Formula & Space group & Method & Volume [Å³ per atom] & experiment \\
\hline
AgCd$_{2}$F$_{5}$ & P3m1, no. 156 & r2SCAN & 15 & - \\
Na$_{3}$BiO$_{4}$ & P2/c, no. 13 & r2SCAN & 13 & volume 13.08 Å³/atom (diffraction) \\
Cs$_{2}$B$_{6}$H$_{6}$ & Fm-3m, no. 225 & r2SCAN & 16 & volume 15.62 Å³/atom (diffraction) \\
BaCa2MgSi2O8 & P-3 & r2SCAN & 12 & volume 12.38 Å³/atom (diffraction) \\
La$_{11}$Mg$_{9}$Ag$_{4}$ & Cmmm, no. 65 & r2SCAN & 30 & - \\
MnCoAl$_{2}$ & P4/mmm, no. 123 & r2SCAN & 12 & - \\
Ca(OH)Cl & P6$_{3}$mc, no. 186 & r2SCAN & 16 & - \\
Ag$_{3}$SbO$_{4}$ & C222$_{1}$, no. 20 & r²SCAN+rVV10 & 14 & - \\
Ra$_{2}$Cu$_{2}$O$_{5}$ & Pna2$_{1}$, no. 33 & r²SCAN+U+rVV10 & 17 & - \\
Fe$_{2}$TiO$_{4}$ & C2/c, no. 15 & r²SCAN+U & 11 & Fe2TiO4 (Fd-3m): volume 11.14 Å³/atom (diffraction) \\
HfGaGe & Cmcm & r2SCAN & 18 & - \\
In$_{2}$GeTe$_{4}$ & I-4, no. 82 & HSEsol & 36 & - \\
BaRh$_{5}$P$_{3}$ & Cmcm, no. 63 & r2SCAN & 16 & - \\
Ba$_{3}$AlF$_{9}$ & Pnma, no. 62 & r2SCAN & 16 & volume 16.03 Å³/atom (diffraction) \\
ordered Hf$_{0.25}$Zr$_{0.75}$O$_{2}$ & I-42m, no. 121 & r2SCAN & 11 & - \\
CoAl$_{2}$ & Fd-3m, no. 227 & r2SCAN & 13 & - \\
CaTiAs$_{2}$ & R-3m, no. 166 & r2SCAN & 21 & - \\
Ta$_{5}$Mo$_{6}$Fe & Immm, no. 71 & r2SCAN & 16 & - \\
KCu$_{2}$TaSe$_{4}$ & Ama2, no. 40 & r²SCAN+rVV10 & 25 & volume 25.52 Å³/atom (diffraction) \\
Cr2F5 & C2/c & r²SCAN+U & 13 & volume 12.87 Å³/atom (diffraction) \\
Zn$_{2}$V$_{3}$O$_{8}$ & P6$_{3}$mc, no. 186 & HSE06 & 11 & - \\
FeNi$_{8}$ & I4/mmm, no. 139 & r2SCAN & 11 & - \\
Sc$_{12}$Co$_{6}$Al & Im-3, no. 204 & r2SCAN & 19 & - \\
Gd$_{2}$TeO$_{6}$ & P2$_{1}$2$_{1}$2$_{1}$, no. 19 & HSE06 & 14 & volume 13.61 Å³/atom (diffraction) \\
FeB-type HfSi & Pnma, no. 62 & PBEsol & 17 & volume 16.97 Å³/atom (diffraction) \\
Sn3Se3S & P21/m & r2SCAN & 30 & - \\
Hf$_{4}$NiSi & P4/mcc, no. 124 & r2SCAN & 18 & - \\
BaMoTeO$_{5}$F$_{2}$ & P2$_{1}$/c, no. 14 & r2SCAN & 15 & volume 15.20 Å³/atom (293 K, diffraction) \\
double perovskite LiLa$_{2}$MoO$_{6}$ & - & r²SCAN+U & 13 & volume 12.54 Å³/atom (295 K, diffraction) \\
Ti$_{3}$GeO$_{8}$ & Cmmm, no. 65 & r2SCAN & 10 & - \\
ZrCu$_{2}$P$_{2}$ & P-3m1, no. 164 & r2SCAN & 15 & - \\
Cu2CdSiS4 & Pmn21 & HSE06 & 19 & volume 19.24 Å³/atom (diffraction) \\